DFT results

a learned potential, on a structure that the potential relaxed and DFT didn't predicts that LiCoNiGe in F$\bar{4}$3m has a MLIP-relaxed volume (no DFT relaxation) of 10.95 Å3/atom, an E$_{f}$ (MLIP energy and geometry, not DFT-relaxed) of -0.310 eV/atom and a ML-potential decomposition energy (negative if stable, structure relaxed by the potential and not by DFT) of -3 meV/atom.
PBE+U gives Cr$_{2}$VWO$_{8}$ in C2/m a formation energy per atom of -2.32 eV/atom.
HSE06 gives BiCdO$_{2}$I in Amm2 a theoretical bandgap of 2.58 eV. When BiCdO2I (alloy, I4/mmm) is measured, the band gap is 2.52 eV (nanostructure, optical absorption edge).
r2SCAN gives potassium ferrate in P$\bar{3}$m1 a volume of 17.1 Å3/atom.